DFT results

CuAsS2 in No. 62 | DFT-r2SCAN | average volume per atom 19.5 A^3/atom
Sc4NiIr2 in R-3m | DFT-r2SCAN | average volume per atom 18.3 A^3/atom
CaMnF6 in No. 148 | DFT-r2SCAN | average volume per atom 13.8 A^3/atom
LaFeB in No. 129 | revTPSS | average volume per atom 17.9 A^3/atom
Mg2GeO4 in R-3 | DFT-HSE06 | average volume per atom 13.4 A^3/atom [measured: Mg2GeO4 (Fd-3m): volume 10.01 Å³/atom (diffraction)]
Mg2Au6Ga in No. 136 | DFT-r2SCAN | average volume per atom 17.1 A^3/atom
BiIn2Te3 in No. 71 | r2SCAN+rVV10 | average volume per atom 31.4 A^3/atom
Pb2P2Se6 in P21/c | r2SCAN+rVV10 | average volume per atom 26.0 A^3/atom